DFT results

ZnCd₂ (No. 225) / mBEEF / volume 22.0 Å³ per atom
AgAlS₂ (No. 156) / PET-MAD-S 1.6 (machine-learned potential) / volume 18.4 Å³ per atom [observed: volume = 18.14 Å³/atom (diffraction)]
BeZnTe₂ (No. 156) / PET-OMAD-S+D3(BJ) (machine-learned potential) / volume 24.1 Å³ per atom
SrV₂PdSe₈ (No. 147) / LC-ωPBE / volume 24.1 Å³ per atom
In₂TeSSe (No. 9) / DFT (PBEsol) / volume 34.3 Å³ per atom
Ir₂TiGa (No. 225) / DFT-LDA / volume 14.0 Å³ per atom
ordered Ca₃In₀.₅Ga₀.₅O (No. 225), at 4 GPa / r2SCAN meta-GGA / volume 21.0 Å³ per atom
rock-salt MgTe, +1.5% biaxial strain in the (111) plane / vdW-DF3-opt1 / volume 26.5 Å³ per atom [observed: unstrained MgTe (P63mc): volume = 32.42 Å³/atom (diffraction)]
Rb₂SO₂F₄ (No. 139) / r2SCAN meta-GGA / volume 16.6 Å³ per atom
Cs₂InCl₅ (No. 107) / PET-OMAD-S (machine-learned potential) / volume 35.2 Å³ per atom
CsAu2Cl2I (P21/m) / DFT (PBEsol) / volume 30.3 Å³ per atom
β-BeO, -2% uniaxial strain along [110] / Tersoff (force field) / volume 7.9 Å³ per atom [observed: unstrained BeO (P42/mnm): volume = 6.97 Å³/atom (diffraction)]
Hf₆PtAl₂ (No. 189), -3% biaxial strain in the (11-20) plane / vdW-DF-cx / volume 19.2 Å³ per atom
Sr₂GaSi (No. 38) / HSE06 hybrid DFT / volume 29.6 Å³ per atom
ordered Al₀.₅In₀.₅Pt (No. 25) / BLYP / volume 20.1 Å³ per atom
LaLuScAu₃ (No. 139) / HISS / volume 22.6 Å³ per atom
YSc₂In₂N₅ (No. 8), +4.5% biaxial strain in the (001) plane / MACE-MPA-0 (machine-learned potential) / volume 13.5 Å³ per atom
Ca₂O₅I (No. 5) / r2SCAN meta-GGA / volume 16.0 Å³ per atom
Ca2GaNbO6 (I4/m) / DFT (PBEsol) / volume 11.5 Å³ per atom
ordered In₀.₂₅Ga₀.₅Al₀.₂₅As (No. 160) / DFT (PBEsol) / volume 24.1 Å³ per atom
Ti₂MoZn (No. 225) / DFT (PBEsol) / volume 15.1 Å³ per atom
BaAu₂InSn (No. 119) / optB86b-vdW / volume 26.2 Å³ per atom
ZnN₆ (No. 5) / r2SCAN meta-GGA / volume 14.1 Å³ per atom
ZrCu₂Sn₂ (No. 139) / HSE06 hybrid DFT / volume 19.0 Å³ per atom
HfNBr (No. 59) / HSE06+D3(BJ) / volume 20.2 Å³ per atom [observed: volume = 21.12 Å³/atom (diffraction)]
SrCaNI (No. 186) / r2SCAN meta-GGA / volume 24.9 Å³ per atom
ordered Sc₂P₀.₅As₀.₅Bi (No. 10) / r2SCAN+SOC / volume 23.0 Å³ per atom
VNO₂F₆ (No. 65), at 2 GPa / PET-OMat-S+D3(BJ) (machine-learned potential) / volume 12.2 Å³ per atom
Cu2InGaSe2Te2 (C2) / PET-OMat-S (machine-learned potential) / volume 26.8 Å³ per atom
Y5InN6 (P2/m) / DFT (PBEsol) / volume 14.0 Å³ per atom
GdOCl (No. 129) / SevenNet-0 (machine-learned potential) / volume 18.2 Å³ per atom
MoPt2-type WPt₂ / DFT (PBEsol) / volume 15.0 Å³ per atom